crystal & space group & case & method & remark & result & experimental value \\
\hline
PdAu2In & F-43m & - & DFT-r2SCAN & - & heat of formation -0.28 eV atom⁻¹ & - \\
BaMoO4 & I41/amd & - & DFT-HSE06 & - & theoretical minimum direct energy gap 5.399 eV & BaMoO4 (scheelite, I41/a): optical gap = 4.47 eV (powder, ball-milled 30 min at 850 rpm, crystallite size 27 nm, UV-Vis absorption) \\
ordered Ga$_{0.8}$Al$_{0.2}$P$_{0.4}$As$_{0.6}$ & R3m, rhombohedral & biaxially strained by -3% in the (0001) plane & DFT-HSE06 & - & average volume per atom 20.9 A^3/atom & - \\
Ta$_3$W$_5$ & I-4m2, tetragonal & - & DFT-HSE06 & doubtful: it includes the strain energy of another functional's geometry & heat of formation -0.08 eV atom⁻¹ & - \\
Ba$_4$BiSbO$_8$ & Cmmm, orthorhombic & - & BEEF-vdW & - & theoretical VBM–CBM gap 1.63 eV & - \\
VSn$_2$S$_6$ & R-3, rhombohedral & - & rVV10 & - & heat of formation -0.59 eV atom⁻¹ & - \\
ordered In$_{0.5}$Al$_{0.5}$N & I-42d, tetragonal & under uniaxial strain of -1.5% in the [001] direction, other dimensions fixed & DFT-r2SCAN & - & theoretical minimum direct energy gap 1.880 eV & In0.5Al0.5N (alloy, wurtzite, P63mc): optical gap = 2.56 eV (film, sputtered on sapphire, degenerate n-type 10^20-10^21 cm-3, Burstein-Moss shifted) \\
L12 Fe$_3$Pt & - & - & DFT-r2SCAN & - & N(E) within ~0.2 eV of E$_F$ 0.943 states/eV per atom; avg. Fermi velocity v$_F$ 3.087 10⁵ m/s; spin polarization ratio near the Fermi energy -79.45 %; highest spin moment of any atom 3.089 Bohr magnetons & ordered moment = 2.7 μB (ordered fcc, for Fe) \\
hexagonal close-packed Ru & - & under uniaxial strain of -1.5% in the [11-20] direction & PET-OMAD-S (machine-learned potential) & - & average volume per atom 13.2 A^3/atom & unstrained Ru (P63/mmc): volume = 13.55 Å³/atom (diffraction) \\
BaAu$_2$Sn$_2$ & P2$_1$/m, monoclinic & - & DFT-HSE06 & doubtful & N(E) within ~0.2 eV of E$_F$ 0.425 states/eV per atom & - \\
Cu$_3$SbS$_4$ & P-43m, cubic & - & PET-OMAD-S (machine-learned potential) & without LO-TO splitting & highest phonon wavenumber at q = 0 (without LO–TO splitting) 299 cm-1 & Cu3SbS4 (I-42m): highest zone-centre phonon = 344 cm⁻¹ (film, Raman) \\
Pb$_5$SnS$_4$Se$_2$ & P-3m1, trigonal & biaxially strained by -1.2% in the (11-20) plane & DFT-PBEsol & - & strain energy E$_s$ 2.441 meV atom⁻¹; ⟨σ$_∥$⟩ (tension positive) -1.294 GPa & - \\
Y$_3$NbRu$_4$ & P4/mmm, tetragonal & - & PET-OMat-S (machine-learned potential) & - & isotropic shear modulus μ (Hill approximation) 55.56 GPa; isotropic Young's modulus in the Voigt–Reuss–Hill (VRH) scheme 146.0 GPa; elastic stiffness constant C$_{11}$ 256.3 GPa; elastic stiffness constant C$_{12}$ 76.10 GPa; elastic stiffness constant C$_{13}$ 72.49 GPa; elastic stiffness constant C$_{33}$ 222.7 GPa & - \\
Sn$_2$O$_3$ & R-3, rhombohedral & - & DFT-HSE06 & - & theoretical VBM–CBM gap 3.27 eV & - \\
Hg4Br5ClI2 & Fmm2 & - & HISS & - & theoretical VBM–CBM gap 2.35 eV & - \\
ordered Rb$_{0.8}$K$_{0.2}$H & R-3m, rhombohedral & - & DFT-HSE06 & - & theoretical minimum direct energy gap 3.979 eV & - \\